Calculated properties

Crystal; Space group; System; Theory; Remark; Result; expt.
InGaAlSb3; Imm2; -1% biaxial strain in the (100) plane; PET-OMat-S (machine-learned potential); -; lowest optical phonon at the zone centre (negative if imaginary) 43.11 cm⁻¹; -
SnSiGe2; I-42d; +2% uniaxial strain along [001], other dimensions held; GFN1-xTB (tight binding); without LO-TO splitting; highest zone-center phonon 340 cm⁻¹; -
Sr2RuSnO6; I4/m; +0.8% uniaxial strain along [001]; SevenNet-0 (machine-learned potential); -; volume 13.3 Å³ per atom; -
Au; Im-3m; -; PBEsol; doubtful; "mean distance to the nearest neighbour 2.809 Å; mean distance from the Au site to its 8 nearest neighbours 2.809 Å"; -
NbMn2Al; Fm-3m; +1% biaxial strain in the (001) plane, other dimensions held; LDA; -; magnetic moment 0.49 μB per atom; -
hexagonal Ni3Mn3GeP2; P-6; -; LDA; -; "density of states within about 0.2 eV of the Fermi level 0.632 states/eV per atom; spin polarisation near the Fermi level -55.27 %; largest spin moment on one atom 2.926 μB"; -
PtSnS2Se2; -; two-dimensional (2D) nanosheet, in-plane ε_xx = ε_yy = -1.2%; HSEsol; doubtful; electron affinity 4.86 eV; -
Li3AlH6; R-3; +3% uniaxial strain along [0001]; PBEsol; -; static dielectric constant 9.5; -
orthorhombic AgNi3Ba2O6; Fmmm; -; r2SCAN; -; largest spin moment on one atom 0.420 μB; -
trigonal Be2CdN2; P-3m1; -; rSCAN; -; electron effective mass 0.23 electron masses; -
TiTaSi4; F222; +1% biaxial strain in the (010) plane; r2SCAN; -; "lattice constant a 4.835 Å; lattice constant b 8.277 Å; lattice constant c 8.674 Å; density 6.528 g/cm³; mean distance to the nearest neighbour 2.559 Å; shortest distance from Si to its first shell of neighbours 2.538 Å"; -
tetragonal Hg4KAs3; P4/mmm; -; PET-OMat-S (machine-learned potential); doubtful: it relaxed to a cell whose proportions differ from the given one's by over 8%; formation energy -0.01 eV per atom; -
VS2; Pa-3; -; PBE; -; largest spin moment on one atom 1.507 μB; -
hexagonal Ag2Co3Eu; P6/mmm; -; PBE; -; largest spin moment on one atom 6.502 μB; -
HAuO2; Pmn21; -; LAK; doubtful: the cell's symmetry or starting geometry may have kept it from a lower structure; density of states within about 0.2 eV of the Fermi level 0.362 states/eV per atom; -
2H beta-gallium monoselenide; -; -; LDA; -; volume 23.8 Å³ per atom; volume 24.24 Å³/atom (diffraction)